compound  space group  case  functional  remark  result  lab value
ordered Zr₀.₇₅Hf₀.₂₅O₂  Pmm2, #25  under uniaxial strain of +3% in the [001] direction  RPBE  -  hole effective mass m_h* harmonically averaged over directions 1.302 mₑ  -
InAl₃P₂As₂  Pmm2, #25  under uniaxial strain of -1.6% in the [100] direction  GFN1-xTB (tight binding)  -  energy relative to the unstrained structure 1.327 meV per atom; σ (uniaxial, tension positive) -1.211 GPa  -
TaW4Mo3  Cmmm  -  PET-OMat-S (machine-learned potential)  without LO-TO splitting  top zone-centre optical mode 233 cm⁻¹  -
NiZnNI  R3m  -  DFT (LDA)  -  net spin moment 0.40 μ_B/atom  -
ordered Ge₁.₅Si₁.₅N₄  Pm, #6  -  DFT-PBEsol  -  theoretical E_gap 3.06 eV  -
LiAgIn₂Te₄  I4̄, #82  -  HSE06@PBE  -  theoretical direct gap E_g,dir 1.588 eV  -
full-Heusler VFe₂Al  -  -  DFT-PBE  doubtful  electronic DOS in a window of about ±0.2 eV centered on the Fermi energy 0.087 states/eV per atom  -
cubic diamond (C)  -  -  r²SCAN+rVV10  -  average volume per atom 5.6 Å³/atom  volume = 5.67 Å³/atom (303 K, diffraction)
B1 ZnO  -  -  rigid-ion Morse (force field)  without LO-TO splitting  top zone-centre optical mode 332 cm⁻¹  ZnO (P63mc): highest zone-centre phonon = 551.7 cm⁻¹ (single crystal, 10 K, inelastic neutron scattering)
GeSSe  P3m1  -  DFT (LDA)  without LO-TO splitting  top zone-centre optical mode 353 cm⁻¹  -
Nb2O5  Pmmn  -  DFT (r2SCAN)  -  theoretical E_gap 2.70 eV  Nb2O5 (phase not stated): band gap = 3.4 eV (approximate)
PdNiSi2  Pmn21  -  PET-OMat-S (machine-learned potential)  -  formation energy -0.45 eV per atom  -
Fe2InO4  R-3m  +3% biaxial strain in the (0001) plane  DFT-PBEsol  -  electronic DOS in a window of about ±0.2 eV centered on the Fermi energy 0.564 states/eV per atom; spin polarization near the Fermi level -86.69 %; max. atomic spin moment m_s 3.812 μ_B; energy relative to the unstrained structure 17.75 meV per atom; average in-plane stress (σ_xx + σ_yy)/2 (tensile > 0) 7.692 GPa  -
Hf₂Si₂Ge₃C  Fmm2, #42  -  rev-vdW-DF2  -  density of states at the Fermi level 0.465 states/eV per atom  -
LiOH  R3m  -  PBE+D3(BJ)  -  theoretical E_gap 4.95 eV  -
LuTaO₄  P4̄m2, #115  external pressure of 5 GPa  PET-OMAD-S+D3(BJ) (machine-learned potential)  -  average volume per atom 10.4 Å³/atom  LuTaO4 (P2/c) at ambient pressure: volume = 11.92 Å³/atom (diffraction)
LiPtInGa  F4̄3m, #216  -  DFT (LDA)  -  average volume per atom 15.4 Å³/atom  -
TaW₃  Pm3̄n, #223  -  DFT-PBE  doubtful  electronic DOS in a window of about ±0.2 eV centered on the Fermi energy 0.664 states/eV per atom  -
Zr₂TiN₃  P2₁/m, #11  under biaxial strain of +2% in the (010) plane, other dimensions fixed  DFT-PBEsol  -  electronic DOS in a window of about ±0.4 eV centered on the Fermi energy 0.381 states/eV per atom; energy relative to the unstrained structure 16.33 meV per atom; average in-plane stress (σ_xx + σ_yy)/2 (tensile > 0) 11.52 GPa  -
SrV2AgO6  Cmmm  -  PBE+U  -  a-axis lattice constant 7.681 Å; cell length b 7.691 Å; cell length c 3.876 Å  -
Pb₃ZrNb₂O₉  P4/mmm, #123  -  DFT-PBEsol  -  average volume per atom 13.5 Å³/atom  -
Hf3ZrC2N2  Pm  -0.5% uniaxial strain along [001]  DFT-PBEsol  -  largest N–ligand distance in the first coordination shell 2.312 Å; average strain perpendicular to the loading direction 0.110 %  -
VW₂MoSi₈  P2/m, #10  biaxially strained by -1% in the (010) plane  PET-MAD-S 1.6 (machine-learned potential)  -  energy relative to the unstrained structure 4.420 meV per atom; average in-plane stress (σ_xx + σ_yy)/2 (tensile > 0) -5.518 GPa  -
Co  Fm-3m  -  DFT (r2SCAN)  -  compression modulus 218 GPa  bulk modulus = 187 GPa (fcc)